[r2SCAN] Cd3PbSe3S (Cm): enthalpy of formation = -0.67 eV atom⁻¹
[r2SCAN] SnGaCu (F-43m): density = 7.353 g/cc, average nearest-neighbor distance = 2.644 Å, length of lattice vector a = 6.106 Å, average distance from the Cu site to its 8 nearest neighbors = 2.644 Å
[PBEsol] La2S3 (R-3): minimum optical phonon frequency ω_min at the Γ point (imaginary modes negative) = 68.10 cm-1, ε∞ (isotropic average) = 5.656, n∞ (orientational average) = 2.378, birefringence n∥ − n⊥ relative to the optic axis = -0.171 [experimental value: La2S3 (phase not stated): refractive index = 2.85 (at 589 nm); La2S3 (γ, Th3P4-defect structure, I-43d): electronic permittivity = 7]
[PBEsol] HfTi2C3 (P-3m1), at 10 GPa: ΔV/V0 = -4.528 %
[r2SCAN] Pb3MgS3Se (R3m): mean atomic volume = 25.0 Å³ per atom
[r2SCAN] AlSb (P63/mmc), (0001) biaxial strain, ε = +2%: mean atomic volume = 23.7 Å³ per atom [experimental value: unstrained AlSb (F-43m): volume = 28.86 Å³/atom (diffraction)]
[LDA] TiTaCSi (Pmm2): DOS near EF (about ±0.2 eV) = 0.567 states/eV per atom
[BEEF-vdW] WScMgCaO6 (Cm): mean atomic volume = 12.0 Å³ per atom
[r2SCAN] NiPt4Co (P4/mmm), uniaxially strained by +1.5% along [100]: magnetic moment per atom = 0.73 Bohr magnetons per atom
[PBEsol] Al3NPAs (Imm2): mean atomic volume = 17.0 Å³ per atom
[HISS] Al2STe2 (Imm2): mean atomic volume = 29.3 Å³ per atom
[r2SCAN] Cs2Ag2SeTe (P4mm), on the lattice of Cs2Na2SeTe (remark: doubtful): ε∞ (isotropic average) = 5.484, n∞ (orientational average) = 2.342
[PET-OMat-S (machine-learned potential)] SnZrScC (P-3m1): minimum optical phonon frequency ω_min at the Γ point (imaginary modes negative) = 59.73 cm-1
[BLYP] Ta5Cr (C2/m): DOS near EF (about ±0.2 eV) = 1.254 states/eV per atom
[r2SCAN] InRb2CsBr4 (P2/m), uniaxially strained by +3.6% along [010] (remark: without LO-TO splitting): ω_max(Γ) = 102 cm-1
[r2SCAN] Cd2YPO6 (R-3) (remark: without LO-TO splitting): ω_max(Γ) = 802 cm-1
[PBEsol] PtPdBa2H8 (C2/m): ε∞ (isotropic average) = 5.287, n∞ (orientational average) = 2.299
[r2SCAN] Al2AgAu2Mg (P-3m1): enthalpy of formation = -0.38 eV atom⁻¹
[vdW-DF-cx] tetragonal zircon VBiO4, (001) biaxial strain, ε = +0.75% (remark: without LO-TO splitting): ω_max(Γ) = 852 cm-1 [experimental value: unstrained VBiO4 (I41/amd): highest zone-centre phonon = 858 cm⁻¹ (Raman)]
[r²SCAN+D3(BJ)] ZnBaOTe (P63mc): enthalpy of formation = -1.85 eV atom⁻¹
[r2SCAN] monoclinic Ga2O3, uniaxially strained by -2.4% along [100]: strain energy = 3.153 meV/atom, uniaxial stress (+ tensile, − compressive) = -3.733 GPa
[vdW-DF-cx] AlNiPtLa (R3m): DOS near EF (about ±0.2 eV) = 0.578 states/eV per atom, average electron speed at the Fermi level = 4.663 10⁵ m/s
[LDA] Ag3Ga (Pm-3m) (remark: doubtful): average electron speed at the Fermi level = 11.12 10⁵ m/s
[PET-OMAD-S (machine-learned potential)] Zr4AlGe (I422): enthalpy of formation = -0.57 eV atom⁻¹
[PBEsol] ZnHgMg2S4 (P-4m2): harmonic mean of the directional hole effective masses = 0.493 m0, G_VRH = 19.67 GPa, aggregate Young's modulus Y (VRH) = 53.42 GPa, elastic stiffness constant C11 = 97.07 GPa, elastic stiffness constant C12 = 36.86 GPa
[r²SCAN+rVV10] Ni2RhTi (P4/mmm): mean atomic volume = 12.2 Å³ per atom
[rVV10] GaInSeTe (P1): mean atomic volume = 29.9 Å³ per atom
[HSE06] AlZnAsSe (R3m), (0001) biaxial strain, ε = -1.5%: computed lowest direct band-gap energy E_dir = 2.470 eV
[HISS] ordered Mg0.25Cd0.75Te (Pmm2), [001]–[010] shear strain: +3.6% (remark: without LO-TO splitting): ω_max(Γ) = 256 cm-1
[r2SCAN] Zn2Tm (Imma): DOS near EF (about ±0.4 eV) = 1.073 states/eV per atom, DOS spin polarization near EF = -50.10 %, maximum atom-resolved spin moment = 1.626 μ_B
[WC] ordered Sn0.25Si0.75 (P-4m2): mean atomic volume = 23.2 Å³ per atom
[PBEsol] NbHfZrN3 (P3m1), (0001) biaxial strain, ε = -0.75%: DOS near EF (about ±0.2 eV) = 0.342 states/eV per atom, strain energy = 1.910 meV/atom, mean in-plane normal stress in the tension-positive convention = -3.602 GPa